Calculated properties

compound	space group	case	method	result	measured
ZnV	P4/mmm, tetragonal	-	DFT (r2SCAN)	highest magnetic moment on any atom 2.04 μ_B; magnetic polarization J 0.00 T; absolute value of the spin polarization at E$_F$ 0.0 %; energy advantage of parallel spin alignment over the best alternative arrangement -280 meV per magnetic atom	-
quadruple perovskite Fe$_4$Cu$_3$YO$_{12}$	Im$\bar{3}$, cubic	-	DFT (r2SCAN)	highest magnetic moment on any atom 3.35 μ_B; magnetic polarization J 0.84 T; absolute value of the spin polarization at E$_F$ 83 %	-
Cu$_2$Ac$_2$O$_5$	Cmcm, orthorhombic	-	DFT (r2SCAN)	theoretical minimum direct band gap 0.72 eV	-
HfTi2Nb6P	Cmcm	-	the learned potential PET-MAD, at its own relaxed structure and not DFT's	volume after relaxation with a machine-learning potential only 17.55 Å³/atom; MLIP formation energy of the MLIP-relaxed structure -0.366 eV atom⁻¹; ML-predicted energy above hull at the ML-relaxed geometry 1 meV per atom	-
CuCsO$_2$	Fd$\bar{3}$m, cubic	-	r²SCAN+rVV10	crystallographic density D$_x$ 5.20 g cm⁻³; cohesion energy 3.58 eV atom⁻¹; density of states at the Fermi level 0.499 per eV per atom	-
KF$_3$	Im$\bar{3}$, cubic	-	DFT (PBE)	magnetic moment 0.5 μB/atom	-
Y$_2$SrO$_4$	Cmcm, orthorhombic	-	r²SCAN+U	magnetic moment 0.0 μB/atom	-
Ni$_2$AsO$_6$	P312, trigonal	-	DFT (r2SCAN)	volume 9 Å³/atom	-
RhNaK$_2$Cl$_6$	P$\bar{3}$m1, trigonal	-	HSEsol	formation energy -1.6 eV atom⁻¹	-
WMnZnBr$_7$	C2/m, monoclinic	-	r²SCAN+U+rVV10	crystallographic density D$_x$ 4.90 g cm⁻³; energy above the lowest-energy combination of other phases 40 meV per atom	-
BiNaO$_2$	C2/c, monoclinic	gap: HSE06, wavelength: 589, thickness: 500	HSE06, changed by as much as spin-orbit coupling changes PBE's	theoretical E$_g$ (with SOC) 2.06 eV	-
Cr$_2$Li$_3$O$_5$	C2/m, monoclinic	-	r²SCAN+U	highest magnetic moment on any atom 2.28 μ_B; magnetic polarization J 0.00 T; energy advantage of parallel spin alignment over the best alternative arrangement -2 meV per magnetic atom	-
MnNaSe$_2$	Pm, monoclinic	-	r²SCAN+rVV10	crystallographic density D$_x$ 4.00 g cm⁻³; energy above the lowest-energy combination of other phases 190 meV per atom; cohesion energy 3.32 eV atom⁻¹	-
γ-TiH	P4$_2$/mmc, tetragonal	-	DFT (PBE)	volume 10 Å³/atom	-
TiOCl	Pmmn, orthorhombic	-	r²SCAN+U	magnetic moment 0.0 μB/atom	-
HgNaO	I4/mmm, tetragonal	-	hybrid DFT (HSE06)	theoretical band gap E$_g$ 0.9 eV	-
CuPdMgSc	P4/nmm, tetragonal	-	DFT (PBEsol)	theoretical band gap E$_g$ 0.0 eV	-
GeP$_2$	Pbam, orthorhombic	-	DFT (r2SCAN)	formation energy 0.0 eV atom⁻¹	-
Co$_2$Ba$_3$H$_{12}$	P$\bar{3}$m1, trigonal	-	DFT (PBE)	theoretical minimum direct band gap 1.95 eV	-
Mo$_2$Rb$_3$I$_9$	R3m, rhombohedral	-	r²SCAN+rVV10	magnetic moment 0.4 μB/atom	-
LiBF$_4$	I4$_1$/amd, tetragonal	-	DFT (PBE)	volume 11 Å³/atom	LiBF4 (P3121): volume = 12.67 Å³/atom (200 K, diffraction)
LiBe$_2$BO$_3$F$_2$	C2, monoclinic	-	DFT (r2SCAN)	formation energy -3.0 eV atom⁻¹	-
Bi$_2$Sn	R3m, rhombohedral	-	DFT (r2SCAN)	formation energy 0.0 eV atom⁻¹	-
La3Zr2SbSe2	P4/mmm	-	DFT (PBE)	crystallographic density D$_x$ 6.64 g cm⁻³; energy above the lowest-energy combination of other phases 157 meV per atom; cohesion energy 5.29 eV atom⁻¹; density of states at the Fermi level 0.84 per eV per atom	-